Computed values

crystal	symmetry	system	method	result	expt.
V2NaO4	P2/m	-	PBE	length of lattice vector a 4.976 Å; b lattice parameter 2.949 Å; c-axis length 5.927 Å	-
rock-salt MgS	Fm-3m	-	PBEsol	length of lattice vector a 5.179 Å; density ρ 2.696 g/cc; mean nearest-neighbour (NN) spacing 2.589 Å; average distance from S to its 6 nearest neighbors 2.589 Å	a = 5.19 Å (NaCl, 298 K), density 2.68 g/cm³ (cubic, 298 K)
Al7Cu	C2/m	-	PBEsol	length of lattice vector a 9.698 Å; b lattice parameter 5.623 Å; c-axis length 4.801 Å	-
MgNaSb	Cmc21	-	r2SCAN	length of lattice vector a 4.760 Å; b lattice parameter 8.241 Å; c-axis length 9.909 Å; density ρ 2.889 g/cc; mean nearest-neighbour (NN) spacing 2.905 Å; average distance from Sb to its 3 nearest neighbors 2.775 Å	-
HfTaSe4	P-6m2	iodine incorporated on the selenium sublattice (next to 3 Hf), 1 in every 16 substituted	PBE+D3(BJ)	length of lattice vector a 3.531 Å; c-axis length 12.86 Å; mean dopant-site bond length (CN = 3) 2.923 Å; relative change in volume per atom 1.868 %	-
Ga3AlSb4	Cm	Sn substituting for Al (site 1 of 2), 1 in 4	PBEsol	length of lattice vector a 14.25 Å; b lattice parameter 8.762 Å; c-axis length 10.33 Å; mean dopant-site bond length (CN = 4) 2.838 Å; relative change in volume per atom 1.876 %	-
orthorhombic GeS	Pnma	Ag substituting for Ge, 6.25% Ag	rev-vdW-DF2	length of lattice vector a 10.52 Å; b lattice parameter 3.673 Å; c-axis length 4.312 Å; mean dopant-site bond length (CN = 3) 2.528 Å; relative change in volume per atom 0.037 %	-
TiSiO4	Cmmm	-	LDA	length of lattice vector a 6.189 Å; b lattice parameter 6.239 Å; c-axis length 2.764 Å; density ρ 4.355 g/cc; mean nearest-neighbour (NN) spacing 1.810 Å; shortest nearest-neighbor distance 1.790 Å	-
Al2Hf5C3	C2/m	-	PBE	length of lattice vector a 5.687 Å; b lattice parameter 3.283 Å; c-axis length 17.14 Å	-
MoTiTe4	P-6m2	-	rev-vdW-DF2	length of lattice vector a 3.625 Å; c-axis length 13.73 Å	-
A15 Nb3Ge	-	-	PBEsol	length of lattice vector a 5.106 Å	a = 5.166 Å (β-W)
Mo2W2Nb	Fmmm	-	PBEsol	length of lattice vector a 3.163 Å; b lattice parameter 4.481 Å; c-axis length 22.35 Å; density ρ 13.68 g/cc; mean nearest-neighbour (NN) spacing 2.715 Å; shortest nearest-neighbor distance 2.708 Å	-
Co6WTa	P-6m2	platinum incorporated on the cobalt sublattice (site 1 of 2), with 5.56% platinum	PBEsol	length of lattice vector a 5.107 Å; c-axis length 4.100 Å; mean dopant-site bond length (CN = 12) 2.577 Å; relative change in volume per atom 2.205 %	-
NiPt2Fe	Pmmm	-	PBEsol	length of lattice vector a 2.676 Å; b lattice parameter 3.639 Å; c-axis length 5.384 Å; density ρ 15.98 g/cc; mean nearest-neighbour (NN) spacing 2.627 Å; shortest nearest-neighbor distance 2.624 Å	NiPt2Fe (ferronickelplatinum, P4/mmm): density 15.39 g/cm³
ordered Mg0.5Cd0.5	-	film, in (110) orientation,, around 8 Å in thickness	PBE	length of lattice vector a 5.212 Å; b lattice parameter 6.022 Å; mean nearest-neighbour (NN) spacing 2.980 Å; distance between the outermost atomic planes 6.065 Å	-
dhcp Al	P63/mmc	-	PBEsol	length of lattice vector a 2.834 Å; c-axis length 9.342 Å	-
BaAgAs	P63/mmc	-	PBE	length of lattice vector a 4.662 Å; c-axis length 9.084 Å	a = 4.613, c = 8.896 Å (diffraction)
tetragonal TiBaO3	-	-	PBEsol	length of lattice vector a 3.955 Å; c-axis length 4.044 Å; density ρ 6.120 g/cc; mean nearest-neighbour (NN) spacing 2.084 Å; average distance from Ba to its 12 nearest neighbors 2.819 Å	a = 3.995, c = 4.034 Å (tetragonal, 298 K), density 5.9 g/cm³
rutile VO2	-	-	PBE	length of lattice vector a 4.588 Å; c-axis length 2.844 Å; density ρ 4.603 g/cc; mean nearest-neighbour (NN) spacing 1.926 Å; shortest nearest-neighbor distance 1.926 Å	a = 4.55 Å (C4 (rutile) type), density 4.65 g/cm³ (tetragonal, theoretical density)
wurtzite InP	P63mc	-	PBE	length of lattice vector a 4.198 Å; c-axis length 6.888 Å	InP (P63mc): a = 4.142, c = 6.801 Å (nanostructure, X-ray diffraction)
ZrHfSe2Te2	P-3m1	titanium incorporated on the hafnium sublattice, 1 in every 4 substituted	r²SCAN+D3(BJ)	length of lattice vector a 3.838 Å; c-axis length 12.95 Å; mean dopant-site bond length (CN = 6) 2.792 Å; relative change in volume per atom -1.461 %	-
tetragonal PbTiO3	P4mm	In substituting for Pb, 16.7% In	r2SCAN	length of lattice vector a 3.846 Å; c-axis length 4.439 Å; mean dopant-site bond length (CN = 8) 2.582 Å; relative change in volume per atom 0.623 %	-
ordered MoSe0.5Te1.5	P3m1	chlorine incorporated on the tellurium sublattice (site 3 of 3), 1 in every 12 substituted	rev-vdW-DF2	length of lattice vector a 3.450 Å; c-axis length 13.81 Å; mean dopant-site bond length (CN = 3) 2.480 Å; relative change in volume per atom -1.266 %	-
AlVC2	R3m	-	PBEsol	length of lattice vector a 3.251 Å; c-axis length 15.29 Å	-